Calculated properties

Task: estimate the MACE-MPA-0 (machine-learned potential) result for AgInTe2 in Pna21, no. 33.
Answer: mean atomic volume 35.2 Å3/atom
Experimentally, AgInTe2 (I-42d) has a volume of 33.02 Å³/atom (diffraction).

Q: What does HISS give for the (10-10) surface plane of KBiTe2 in R-3m, no. 166 (film 7.8 angstroms in thickness) (remark: doubtful: it includes the strain energy of another functional's geometry)?
A: The surface energy σ is 0.34 J/m2.

Q: What does r²SCAN-L give for URuB4 in Cmmm (remark: doubtful: it includes the strain energy of another functional's geometry)?
A: The ΔH_f is -0.52 eV per atom.

Task: estimate the LC-ωPBE result for lutetium on the calcium site in powellite (CaMoO4) (with 25% lutetium) (remark: doubtful: the cells may be in different spin or electronic states, so their differences needn't come from the stated change).
Answer: calculated largest energy gap near the Fermi level 6.918 eV
Experimentally, undoped CaMoO4 (tetragonal scheelite, I41/a) has a band gap of 3.79 eV (powder, UV-vis diffuse reflectance).

Task: estimate the DFT-HSE06 result for the (010) surface plane of V5Co in Cmmm, no. 65 (film 18.3 angstroms in thickness).
Answer: density of electronic states g(E) within roughly 0.2 eV on either side of the Fermi level 0.676 states/eV per atom

Q: What does PET-OMAD-S (machine-learned potential) give for Sc3Sn3Si2 in P-62m, no. 189?
A: The mean atomic volume is 20.5 Å3/atom.

Task: estimate the DFT-HSE06 result for boron on the germanium site in stannite Cu2HgGeS4 in I-42m, no. 121 (1/4 substitution).
Answer: calculated largest energy gap near the Fermi level 1.306 eV and calculated E_gap (HOMO-LUMO) 0.000 eV
As measured, undoped Cu2HgGeS4 (high-temperature orthorhombic, Pmn21) has a band gap of 1.6 eV.

Q: What does rev-vdW-DF2 give for Sr7CaSb2As2 in Immm (close pair)?
A: The density of electronic states g(E) within roughly 0.4 eV on either side of the Fermi level is 0.503 states/eV per atom.

Task: estimate the optB88-vdW result for the (11-20) surface plane of Mg4PtPdGe2 in P-6m2, no. 187 (film 4.4 angstroms in thickness).
Answer: work function 3.71 eV

Task: estimate the DFT-HSE06 result for Sc2Zn2O5 in P-3m1.
Answer: calculated energy gap 4.32 eV

Task: estimate the DFT-r2SCAN result for the (10-10) surface of FeB2 in P63/mmc (4.8 Å film).
Answer: density of electronic states g(E) within roughly 0.2 eV on either side of the Fermi level 0.236 states/eV per atom, spin polarization near the Fermi level -15.25 % and highest spin magnetic moment among all atomic sites 1.212 μB

Q: What does DFT-r2SCAN give for PdAuIn2 in P4/mmm?
A: The a-axis lattice constant is 3.346 Å, the c is 6.677 Å, the volumetric mass density is 11.84 g/cm³, the mean nearest-neighbour (NN) spacing is 2.874 Å and the shortest interatomic contact is 2.852 Å.

Q: What does r²SCAN+rVV10 give for zinc on the indium site in TiVInC in P-3m1, no. 164 (1/8 substitution)?
A: The substitution energy is 0.25 eV.

Task: estimate the DFT-r2SCAN result for V5MnRu4 in P4/mmm.
Answer: a-axis lattice constant 2.954 Å, c 14.88 Å, volumetric mass density 9.131 g/cm³, mean nearest-neighbour (NN) spacing 2.545 Å and shortest interatomic contact 2.488 Å

Q: What does DFT-PBEsol give for the (100) surface plane of Fe3Al2 in Fdd2, no. 43 (film 4.3 angstroms in thickness) (remark: doubtful: the cell's symmetry or starting geometry may have kept it from a lower structure)?
A: The mean nearest-neighbour (NN) spacing is 2.410 Å, the film thickness measured between the outermost atomic centers is 2.941 Å and the shortest interatomic contact is 2.318 Å.

Q: What does HSE06+D3 give for ScInSe3 in Cmc21, no. 36?
A: The calculated energy gap is 1.46 eV.

Q: What does HLE17 give for arsenic on the sulfur site (next to 1 In, 2 Mg and 1 Sc) in MgScInS4 in Imma, no. 74 (1/16 substitution)?
A: The net magnetic moment of the simulation cell (spin only) is 1 μB and the highest spin magnetic moment among all atomic sites is 0.414 μB.

Task: estimate the r²SCAN+SOC result for silicon on the gallium site in InGeGaTe3 in P3m1, no. 156 (1/4 substitution) (remark: doubtful: it includes the strain energy of another functional's geometry).
Answer: substitution energy 0.96 eV

Task: estimate the GLLB-SC result for Mg2Cd2TeS3 in Cm, no. 8 (remark: doubtful).
Answer: directional harmonic mean hole mass ⟨1/m_h*⟩⁻¹ 0.523 m_e

Task: estimate the rSCAN result for RhPt4 in I4/m, no. 87.
Answer: density of electronic states g(E) within roughly 0.4 eV on either side of the Fermi level 1.554 states/eV per atom

Q: What does DFT-r2SCAN give for the (100) surface plane of α-cristobalite GeO2 in P41212, no. 92 (film 5.0 angstroms in thickness)?
A: The ionisation energy is 8.74 eV.

Q: What does DFT-PBEsol give for germanium on the nitrogen site in chalcopyrite-type CuPN2 (1/16 substitution)?
A: The calculated largest energy gap near the Fermi level is 0.527 eV and the calculated E_gap (HOMO-LUMO) is 0.000 eV.

Q: What does r²SCAN+rVV10 give for the (110) surface plane of Y4IrAg3 in P4/mmm, no. 123 (film 4.9 angstroms in thickness)?
A: The surface energy σ is 1.19 J/m2.

Q: What does DFT-r2SCAN give for a neutral gold vacancy (site 4 of 5) in CrAu12In3 in P4/mmm, no. 123 (32-atom supercell, elemental reference states)?
A: The ΔE_f is 0.47 eV.

Q: What does SevenNet-l3i5+D3(BJ) (machine-learned potential) give for Ba2SrB2O6 in C2/m, no. 12 (remark: without LO-TO splitting)?
A: The ω_max(Γ) is 1189 1/cm.

Task: estimate the SevenNet-0 (machine-learned potential) result for SrLa7 in Immm, no. 71.
Answer: mean atomic volume 39.6 Å3/atom

Q: What does DFT-r2SCAN give for a neutral palladium-on-antimony antisite defect (9-fold site) in SrPd6Sb4 in P-6m2, no. 187 (33-atom supercell, elemental reference states)?
A: The ΔE_f is 1.90 eV.

Q: What does DFT-HSE06 give for TiGeO4 in Cmmm?
A: The calculated energy gap is 2.95 eV.

Q: What does DFT-r2SCAN give for the (100) surface plane of SrMgZn in P4/nmm, no. 129 (film 9.0 angstroms in thickness)?
A: The mean nearest-neighbour (NN) spacing is 2.963 Å, the film thickness measured between the outermost atomic centers is 6.870 Å and the shortest interatomic contact is 2.799 Å.

Task: estimate the DFT-PBEsol result for a neutral sulfur vacancy (site 2 of 2) in Pb4S3Se in R-3m, no. 166 (32-atom supercell, elemental reference states).
Answer: ΔE_f 2.17 eV

Task: estimate the vdW-DF3-opt1 result for the (001) surface plane of Ruddlesden-Popper Rb3Cd2Cl7 (film 13.1 angstroms in thickness) (remark: doubtful: it includes the strain energy of another functional's geometry).
Answer: surface energy σ 0.16 J/m2

Q: What does DFT-HSE06 give for the (101) surface of Zr5Ag in P4/mmm (9.2 Å film) (remark: doubtful: it includes the strain energy of another functional's geometry)?
A: The surface energy σ is 1.78 J/m2.